Calculated properties

Formula, Symmetry, Case, Functional, Remark, Result, observed
monoclinic Sb₂Cl₃Br₃, "Pm, #6", -, r2SCAN meta-GGA, doubtful: it includes the strain energy of another functional's geometry, heat of formation -0.83 eV/atom, -
Zr2N2S, P63/mmc, "+3% uniaxial strain along [1-100], other dimensions held", HSE06@PBE, -, calculated VBM–CBM gap 1.65 eV, "Zr2N2S (P63/mmc): optical gap = 2.9 eV (film, nanostructure, 99 nm, ellipsometry)"
orthorhombic HfTa₂W₂C₅, "Imm2, #44", -, r2SCAN meta-GGA, -, heat of formation -0.44 eV/atom, -
cubic AlB₃As₄, "P4̄3m, #215", -, DFT-LDA, -, reciprocal of the direction-averaged inverse hole effective mass 0.226 m_0, -
rhombohedral GaIn₂AlO₆, "R3, #146", -, SevenNet-l3i5 (machine-learned potential), -, arithmetic mean of the Voigt and Reuss shear moduli 77.21 GPa; Young's modulus E in the Hill approximation 202.7 GPa; elastic modulus C11 311.7 GPa; elastic modulus C12 144.1 GPa; elastic modulus C13 109.5 GPa; elastic modulus C33 280.5 GPa, -
hexagonal Nd₂Au₂GaBi, "P6̄m2, #187", -, r2SCAN meta-GGA, -, density of states at the Fermi level 1.512 states/eV per atom; spin polarization near the Fermi level 76.12 %; largest atomic spin magnetic moment 3.392 μ_B, -
Ag2Ni3Sn2, C2/m, -2.4% biaxial strain in the (001) plane, DFT (PBEsol), -, electronic density of states near the Fermi level (within about 0.2 eV) 0.599 states/eV per atom; total energy per atom referenced to zero strain 6.161 meV per atom; mean in-plane normal stress in the tension-positive convention -2.191 GPa, -
orthorhombic Al₄P₃As, "Amm2, #38", "+2.4% strain along the [010] axis, no transverse cell relaxation", rSCAN, -, "reciprocal of the direction-averaged inverse hole effective mass 0.335 m_0; total energy per atom referenced to zero strain 5.953 meV per atom; σ (uniaxial, tension positive) 3.717 GPa", -
HgZnSiS4, I-4, -, PET-OMAD-S (machine-learned potential), -, heat of formation -0.59 eV/atom, -
CuAu-ordered Ga₂PAs, "P4̄m2, #115", -, DFT (PBEsol), -, unit cell dimension a 3.921 Å; unit-cell parameter c 5.550 Å; mass per unit volume 4.774 g/cc; average nearest-neighbor distance ⟨dNN⟩ 2.388 Å, -
trigonal VFeC, "P3m1, #156", -, DFT (PBEsol), -, heat of formation -0.18 eV/atom, -
sigma-phase Ta₂Al, -, under an applied pressure of 7.5 GPa, r2SCAN meta-GGA, -, unit cell dimension a 9.783 Å; unit-cell parameter c 5.128 Å; mass per unit volume 13.16 g/cc; average nearest-neighbor distance ⟨dNN⟩ 2.620 Å; distance from aluminum to the closest atom in its first coordination shell 2.641 Å; first-shell Al bond distance (max.) 3.021 Å, "Ta2Al (Nb2Al type, P42/mnm) at ambient pressure: a = 9.828, c = 5.232 Å; Ta2Al (P42/mnm) at ambient pressure: density = 12.774 g/cm³ (X-ray)"
hexagonal YScO₃, "P6₃/mmc, #194", -, MACE-MPA-0 (machine-learned potential), -, mean atomic volume 13.9 Å³ per atom, -
Fe3Co4, R-3m, -, MEAM (force field), -, elastic modulus C44 100.7 GPa, -
zinc-blende GaSb, F-43m, -3% uniaxial strain along [111], PET-OMAD-S (machine-learned potential), -, "total energy per atom referenced to zero strain 6.882 meV per atom; σ (uniaxial, tension positive) -2.563 GPa", -
rhombohedral NaCrSe₂, "R3̄m, #166", +1% equibiaxial strain in (0001), r2SCAN meta-GGA, -, net spin moment 0.75 μ_B/atom, "unstrained NaCrSe2 (R-3m): saturation moment per atom = 0.75 μB (single crystal, in a saturating field, 2 K, SQUID magnetometry)"